Simulation summary

## epsilon-FeSi
CAM-B3LYP results
theoretical largest Eg near the Fermi energy: 4.364 eV
theoretical energy gap between occupied and unoccupied states: 4.364 eV
measured: band gap 0.06 eV (cubic, single crystal, electrical resistivity)

## BaGa₂O₄ [Ama2]
DFT-HSE06 results
theoretical largest Eg near the Fermi energy: 4.783 eV
theoretical energy gap between occupied and unoccupied states: 4.783 eV

## Mg₂Zn₄S₃Se₃ [Cm]
DFT-HSE06 results
theoretical largest Eg near the Fermi energy: 2.863 eV
theoretical energy gap between occupied and unoccupied states: 2.863 eV

## YScCu₂Te₄ [P2/m], titanium substituting for yttrium, 1 out of 4
PBE0 results
theoretical largest Eg near the Fermi energy: 1.411 eV
theoretical energy gap between occupied and unoccupied states: 1.411 eV
total spin moment per cell: 1 μB
maximum site-projected spin moment: 1.015 μB

## RhTe₆I₃ [R-3c], iridium substituting for rhodium, 1 out of 4
DFT-HSE06 results
theoretical largest Eg near the Fermi energy: 1.492 eV
theoretical energy gap between occupied and unoccupied states: 1.492 eV

## FrNa₂Cu₃P₂ [R-3m], rubidium substituting for francium, 1 out of 4
DFT (LDA) results
theoretical largest Eg near the Fermi energy: 0.406 eV
theoretical energy gap between occupied and unoccupied states: 0.406 eV

## Cu₂CdO₄ [I4₁/a]
DFT-HSE06 results
theoretical largest Eg near the Fermi energy: 1.805 eV
theoretical energy gap between occupied and unoccupied states: 1.805 eV

## Mg2SeTe [R3m]
DFT-PBEsol results
theoretical largest Eg near the Fermi energy: 1.666 eV
theoretical energy gap between occupied and unoccupied states: 1.666 eV

## In₅AlPSb₅ [P1], neutral phosphorus on the antimony site (site 2 of 5), 36-atom simulation cell
DFT-HSE06 results
theoretical largest Eg near the Fermi energy: 0.237 eV
theoretical energy gap between occupied and unoccupied states: 0.237 eV

## brownmillerite-type Ca₂Al₂O₅, yttrium substituting for calcium, 1 out of 8
DFT-HSE06 results
theoretical largest Eg near the Fermi energy: 3.403 eV
theoretical energy gap between occupied and unoccupied states: 1.330 eV
total spin moment per cell: 1 μB

## Sn₆SiO₈ [I-4m2]
DFT-HSE06 results
theoretical largest Eg near the Fermi energy: 2.250 eV
theoretical energy gap between occupied and unoccupied states: 2.250 eV

## K₈Au₂TeCl₅ [Cmmm], pair in the far arrangement
DFT-HSE06 results
remark: doubtful: the cells may be in different spin or electronic states, so their differences needn't come from the stated change
theoretical largest Eg near the Fermi energy: 2.685 eV
theoretical energy gap between occupied and unoccupied states: 0.850 eV

## LiNbO3-type MgTiO₃ [R3c], iridium substituting for titanium, Ir doping level: 7.14%
PBEsol0 results
theoretical largest Eg near the Fermi energy: 2.484 eV
theoretical energy gap between occupied and unoccupied states: 2.484 eV
total spin moment per cell: 1 μB
maximum site-projected spin moment: 0.699 μB
measured: undoped MgTiO3 (geikielite, R-3): band gap 3.7 eV

## zircon-type GdVO₄, silicon substituting for vanadium, 1 out of 6
HISS results
theoretical largest Eg near the Fermi energy: 3.816 eV
theoretical energy gap between occupied and unoccupied states: 1.127 eV
total spin moment per cell: 41 μB
maximum site-projected spin moment: 6.940 μB

## GaAlB₂P₄ [Cm], neutral phosphorus-site vacancy (site 3 of 4), 32-atom simulation cell
DFT-r2SCAN results
theoretical largest Eg near the Fermi energy: 0.278 eV
theoretical energy gap between occupied and unoccupied states: 0.000 eV

## AgAuCl₄, magnesium substituting for silver in a sheet, 1 out of 6
DFT-HSE06 results
theoretical largest Eg near the Fermi energy: 1.843 eV
theoretical energy gap between occupied and unoccupied states: 0.000 eV